DFT results

CaN2Cl2 [C2/m] was studied in vdW-DF3-opt2, where its mean atomic volume equals 25.2 Å³ per atom.
Within r2SCAN meta-GGA, orthorhombic Fe$_{2}$BiSbO$_{8}$ [No. 71] (ε_[100] = +0.8%, uniaxial) is found to have a largest on-site spin moment of 4.050 μ_B, an energy difference ΔE with respect to the unstrained lattice of 0.657 meV/atom and a uniaxial stress (tension positive) of 2.263 GPa.
Within HSE06 hybrid DFT, triclinic Ta$_{3}$NbN$_{4}$O$_{4}$ [No. 1] is found to have an E$_{form}$ of -1.98 eV/atom.
rhombohedral SrCdAsI [No. 166] (under biaxial strain of +1% in the (0001) plane) was studied in r2SCAN+D3(BJ), where its lowest optical-branch frequency at the BZ center (negative for an imaginary mode) equals 28.78 cm⁻¹.
Sr3CaS2O2 [Cmmm] was studied in r2SCAN meta-GGA, where its relative permittivity ε$_{r}$ (electronic contribution, averaged over directions) equals 4.101 and its long-wavelength index of refraction (isotropic average) equals 2.025.
Within DFT (PBEsol), L12 Pt$_{3}$Cu [No. 221] is found to have an E$_{form}$ of -0.10 eV/atom.
Within r2SCAN meta-GGA, monoclinic FrAu$_{2}$CuSe$_{2}$ [No. 12] (using the FrAu$_{2}$CuS$_{2}$ cell parameters) is found to have a low-frequency dielectric constant of 7.4.
Mo2P3 [P-6m2] (+0.75% biaxial strain in the (0001) plane) was studied in r2SCAN meta-GGA (remark: without LO-TO splitting), where its highest-frequency Γ mode without LO–TO splitting equals 559 cm⁻¹.
rhombohedral Mg$_{2}$HgZn$_{2}$Te$_{5}$ [No. 160] was studied in r2SCAN meta-GGA, where its orientationally averaged effective hole mass (harmonic average) equals 0.273 m₀.
Within SevenNet-0 (machine-learned potential), tetragonal ScInAl$_{2}$N$_{4}$ [No. 115] is found to have a bulk modulus K of 166 GPa.
tetragonal LaPtGe$_{2}$Si [No. 107] (using the LaNiGe$_{2}$Si cell parameters) was studied in HSE06 hybrid DFT, where its computed E$_{g}$ equals 0.00 eV.
trigonal CsSrInCl$_{6}$ [No. 149] was studied in r2SCAN meta-GGA, where its effective mass of electrons equals 0.87 m₀.
Within GAM, cubic Rh$_{3}$Ir [No. 221] (ε_[001] = -1.5%, uniaxial) is found to have a computed E$_{g}$ of 0.00 eV.
orthorhombic SrTlAlTeSe$_{3}$ [No. 39] was studied in r2SCAN meta-GGA (remark: doubtful), where its orientationally averaged effective hole mass (harmonic average) equals 0.948 m₀.
tetragonal MoMnFeAl [No. 99] (under biaxial strain of +1.2% in the (100) plane) was studied in r2SCAN meta-GGA, where its mean atomic volume equals 12.6 Å³ per atom.
Within r2SCAN meta-GGA, tetragonal MgInAlTe$_{4}$ [No. 82] (ε_[100] = -2%, uniaxial) is found to have a cell parameter along the c axis of 12.43 Å, a mass per unit volume of 4.706 g/cc, an average nearest-neighbor distance ⟨d$_{NN}$⟩ of 2.685 Å, a shortest Te–neighbor distance in the first coordination shell of 2.633 Å, a largest Te–ligand distance in the first coordination shell of 2.818 Å and an average lateral strain of 0.713 %.
tetragonal FeCuP [No. 129] was studied in r2SCAN meta-GGA, where its mass per unit volume equals 7.005 g/cc, its average nearest-neighbor distance ⟨d$_{NN}$⟩ equals 2.219 Å, its a-axis length equals 3.620 Å, its cell parameter along the c axis equals 5.439 Å and its Cu-site bond distance averaged over the first neighbor shell equals 2.255 Å.
RuIr2 [Cmcm] (on the lattice of RuCu2) was studied in DFT-LDA, where its density of states N(E) averaged over approximately E$_{F}$ ± 0.4 eV equals 0.859 states/eV per atom.
Within DFT (PBEsol), B1 strontium selenide (under biaxial strain of -3.6% in the (001) plane) is found to have a computed min. direct gap of 2.397 eV. As measured, unstrained SrSe (Fm-3m) has a smallest direct gap of 4.47 eV (single crystal, optical spectra).
Within r2SCAN+rVV10, monoclinic Hg$_{2}$Zn$_{2}$Se$_{3}$Te [No. 8] is found to have a computed E$_{g}$ of 0.24 eV.
Within MACE-MPA-0 (machine-learned potential), PbZn2SeTe2 [Cm] is found to have a lowest optical-branch frequency at the BZ center (negative for an imaginary mode) of 20.68 cm⁻¹.
tetragonal NiIn$_{2}$ [No. 140] was studied in DFT (PBEsol), where its lowest optical-branch frequency at the BZ center (negative for an imaginary mode) equals 87.90 cm⁻¹.
Within DFT-LDA, rhombohedral Zn$_{5}$S$_{3}$SeTe [No. 160] is found to have a computed min. direct gap of 0.165 eV.
Within GAM, hexagonal KTlSi [No. 187] is found to have a mean atomic volume of 34.1 Å³ per atom.
Within r2SCAN meta-GGA, orthorhombic ordered Rb$_{0.5}$Li$_{0.5}$I [No. 63] (remark: without LO-TO splitting) is found to have a highest-frequency Γ mode without LO–TO splitting of 310 cm⁻¹.
tetragonal BaSrCa$_{2}$Sb$_{2}$O [No. 107] was studied in rSCAN, where its mean atomic volume equals 29.3 Å³ per atom.
Mn5Si [Cmmm] was studied in PET-OMat-S (machine-learned potential) (remark: without LO-TO splitting), where its highest-frequency Γ mode without LO–TO splitting equals 368 cm⁻¹.
Within DFT-LDA, rhombohedral InScO$_{3}$ [No. 161] is found to have a C33 of 244.0 GPa, a C44 of 76.03 GPa, a polycrystalline Poisson's ratio ν (Hill average) of 0.327, an aggregate compressional wave velocity V$_{P}$ of 7.020 km/s, a v$_{t}$ (polycrystal) of 3.559 km/s and a Debye temperature from elastic wave velocities of 522.5 K.
orthorhombic AgGaSeTe [No. 24] was studied in WC, where its E$_{form}$ equals -0.28 eV/atom.
rhombohedral ordered Ge$_{0.7}$Si$_{0.3}$ [No. 160] was studied in DFT (PBEsol), where its C13 equals 31.57 GPa, its C33 equals 163.2 GPa, its C44 equals 48.23 GPa, its polycrystalline Poisson's ratio ν (Hill average) equals 0.213, its calculated Vickers hardness (empirical relation) equals 8.139 GPa and its aggregate compressional wave velocity V$_{P}$ equals 5.729 km/s.
monoclinic NaSr$_{2}$AcTe$_{2}$Se$_{2}$ [No. 10] (ε_[010] = +1%, uniaxial) was studied in PET-OMat-S (machine-learned potential), where its energy difference ΔE with respect to the unstrained lattice equals 0.597 meV/atom and its uniaxial stress (tension positive) equals 0.549 GPa.
Within HSE06 hybrid DFT, rhombohedral CdGa$_{2}$SiO$_{6}$ [No. 146] is found to have a computed E$_{g}$ of 4.16 eV.